DFT results

vdW-DF2 predicts that divanadium nitride (V2N) (I41/amd, No. 141) has a mean atomic volume of 11.1 A^3/atom. GGA-PBEsol gives Pb2Se3Sn (I4/mmm, No. 139) a mean atomic volume of 27.6 A^3/atom. GGA-PBEsol gives Ba2F6Sr (P-3m1, No. 164) a mean atomic volume of 18.2 A^3/atom. MACE-MPA-0 (machine-learned potential) gives Si2GeO6 (C222) a mean atomic volume of 14.8 A^3/atom. When Na2SO4 (Fddd) is measured, the volume is 12.67 Å³/atom (diffraction). GGA-PBE predicts that thenardite (Na2SO4) (Fddd) has a mean atomic volume of 13.1 A^3/atom. GGA-PBE gives Cd4S3Se (Amm2, No. 38) a mean atomic volume of 26.9 A^3/atom. MACE-MPA-0 (machine-learned potential) gives LaCuSbO (P4/nmm) a mean atomic volume of 20.5 A^3/atom. GGA-PBEsol predicts that GeSnTe2 (Cm, No. 8) has a mean atomic volume of 28.4 A^3/atom. GGA-PBE gives Al4As3In4P4Sb (Cm, No. 8) a mean atomic volume of 26.1 A^3/atom. Measurements on LiMgO4V (Cmcm) find a volume of 10.80 Å³/atom (293 K, diffraction). GGA-PBE predicts that LiMgO4V (Cmcm, No. 63) has a mean atomic volume of 11.0 A^3/atom. GGA-PBEsol predicts that AgAl2F8Tl (I4/mmm, No. 139) has a mean atomic volume of 13.4 A^3/atom. GGA-PBEsol predicts that vacancy-ordered double perovskite cesium hexabromostannate (Fm-3m, No. 225) has a mean atomic volume of 35.1 A^3/atom. MACE-MPA-0 (machine-learned potential) predicts that AuIn8Pd (C222, No. 21) has a mean atomic volume of 25.1 A^3/atom. Measurements on MoO2 (P42/mnm) find a volume of 11.02 Å³/atom (diffraction). GGA-PBE predicts that rutile MoO2 (P42/mnm) has a mean atomic volume of 11.6 A^3/atom. Experiment gives YAsO4 (I41/amd) a volume of 12.40 Å³/atom (diffraction). GGA-PBEsol predicts that scheelite-type yttrium arsenate has a mean atomic volume of 11.6 A^3/atom. PET-OMAD-S (machine-learned potential) predicts that HZO (HfZrO4) (Pmmn, No. 59) has a mean atomic volume of 11.0 A^3/atom. As measured, GaAs (F-43m) has a volume of 22.59 Å³/atom (diffraction). MACE-MPA-0 (machine-learned potential) gives zinc-blende GaAs (F-43m) a mean atomic volume of 23.6 A^3/atom. Measurements on SnO (P4/nmm) find a volume of 18.13 Å³/atom (296 K, diffraction). LDA predicts that alpha-SnO (P4/nmm) has a mean atomic volume of 16.5 A^3/atom. GGA-PBE predicts that B2 CuY has a mean atomic volume of 21.1 A^3/atom. MACE-MPA-0 (machine-learned potential) predicts that Ge2HfO8Ti (I-4m2, No. 119) has a mean atomic volume of 11.3 A^3/atom. r²SCAN gives LaNaO6Sn2 (I-42m, No. 121) (remark: doubtful) a mean atomic volume of 12.9 A^3/atom. MACE-MPA-0 (machine-learned potential) gives TiMoN2O2 (C2/m) a mean atomic volume of 13.3 A^3/atom. LDA gives TiNbO4 (Cmmm) a mean atomic volume of 10.8 A^3/atom. PET-OMAD-S+D3(BJ) (machine-learned potential) predicts that AlGa3Sb4 (P-43m, No. 215) has a mean atomic volume of 27.7 A^3/atom. PET-OMat-S+D3(BJ) (machine-learned potential) predicts that Cd8Hg3S2Se10Zn (P1, No. 1) has a mean atomic volume of 27.8 A^3/atom. GGA-PBE gives TiSi (Cmmm) a mean atomic volume of 14.6 A^3/atom. When HfCl4 (P2/c) is measured, the volume is 27.35 Å³/atom (diffraction). PBE+D3(BJ) gives HfCl4 (P2/c) a mean atomic volume of 27.3 A^3/atom. PET-OMat-S (machine-learned potential) predicts that Co3Ni2Si10 (C2/m, No. 12) has a mean atomic volume of 12.9 A^3/atom. PET-MAD-S 1.6 (machine-learned potential) gives Al3As2GaSb2 (Pm, No. 6) a mean atomic volume of 26.0 A^3/atom. SevenNet-0 (machine-learned potential) predicts that Al3GaIn2N4P2 (P1, No. 1) has a mean atomic volume of 15.3 A^3/atom. GGA-PBEsol gives As2BaLi2MgO8 (P-3, No. 147) a mean atomic volume of 12.1 A^3/atom. GGA-PBE gives S6SeSn4Te (R3m, No. 160) a mean atomic volume of 26.1 A^3/atom.